Simulation summary

Ta-Nb-W compound TaNbW2 (#12), C2/m order with 67% unlike pairs; GGA-PBE; near-Fermi-level density of states (DOS, window half-width ≈ 0.4 eV): 0.717 states/eV per atom; total energy with respect to the C2/m configuration with 44% unlike-atom pairs: 1.256 meV per atom
B20 cobalt monosilicide, +0.5% biaxial strain in the (001) plane; GFN1-xTB (tight binding) (remark: without LO-TO splitting); highest-frequency Γ mode without LO–TO splitting: 408 cm^-1; vs measured: unstrained CoSi (B20 cubic, P213): highest zone-centre phonon 423.4 cm⁻¹ (single crystal, 40 K, inelastic neutron scattering)